Calculated properties

We ran r²SCAN on Sc4Ga3BN8 in P3m1 and found that its volume is 12.4 Å³ per atom.
When Ba2IrPtIn4 in Amm2 (-1% uniaxial strain along [010]) is calculated with r²SCAN, the volume is 26.6 Å³ per atom.
When Ge4S2SeTe in R3m (R3m order with 10% unlike pairs) is calculated with r²SCAN, the volume is 23.4 Å³ per atom.
We ran PBEsol on Al2InCr in I4/mmm and found that its volume is 16.0 Å³ per atom.
We ran r²SCAN on PtCo2TiSi4 in Pm and found that its volume is 13.7 Å³ per atom.
Experimentally, Fe (Im-3m) has a volume of 11.84 Å³/atom (diffraction). When hcp Fe is calculated with SevenNet-0 (machine-learned potential), the volume is 10.3 Å³ per atom.
We ran rVV10 on C8H7SbO2 in P2_1 and found that its volume is 11.6 Å³ per atom.
We ran HSE06 on Ti6N6TeS2 in P-31m and found that its volume is 12.6 Å³ per atom.